Calculated properties

Calculations on Ba$_2$CoCuN (P4/mmm) with PET-OMat-S (machine-learned potential) yield a VRH shear modulus G of 26.27 GPa, a Young's modulus (Voigt–Reuss–Hill average) of 68.26 GPa, a c$_{11}$ of 98.26 GPa, a c$_{12}$ of 23.94 GPa, a c$_{13}$ of 17.73 GPa and a c$_{33}$ of 222.4 GPa. With PBE0-1/3, we obtain for InGa$_3$As$_2$P$_2$ (Pmm2) a theoretical minimum direct energy gap of 2.585 eV. Calculations on tetragonal SrTiO$_3$ (at 3 gigapascals) with HSE06 yield a theoretical E$_{gap}$ of 3.40 eV. Experiment gives SrTiO3 (perovskite, I4/mcm) at ambient pressure a band gap of 3.22 eV (single crystal, 8 K, photoluminescence). With LDA, we obtain for TaSn$_3$SSe$_7$ (P3m1) (biaxially strained by -1% in the (0001) plane) an electronic DOS in a window of about ±0.4 eV centered on the Fermi energy of 0.220 states/eV per atom. Calculations on Nb5WCo4 (P4/mmm) (+1.5% uniaxial strain along [001]) with PET-OMat-S (machine-learned potential) (remark: doubtful: it relaxed to a cell whose proportions differ from the given one's by over 8%) yield an atomic volume of 15.3 Å³ per atom. Calculations on Sr$_2$MnO$_3$ (C2/c) (biaxially strained by +1% in the (001) plane) with r2SCAN (remark: not the ground state; doubtful) yield a hole effective mass (harmonic mean over directions) of 4.180 m_e. With PET-OMat-S (machine-learned potential), we obtain for Ag5Tl3 (C2/m) (remark: doubtful: it relaxed to a cell whose proportions differ from the given one's by over 8%) a bulk modulus K of 52 GPa. With r2SCAN, we obtain for Ni7Ge4 (Imm2) a cell parameter a of 3.915 Å, a unit-cell edge length b of 9.960 Å, a unit-cell edge length c of 6.794 Å, a ρ of 8.793 g/cm3 and an average nearest-neighbour interatomic distance of 2.359 Å.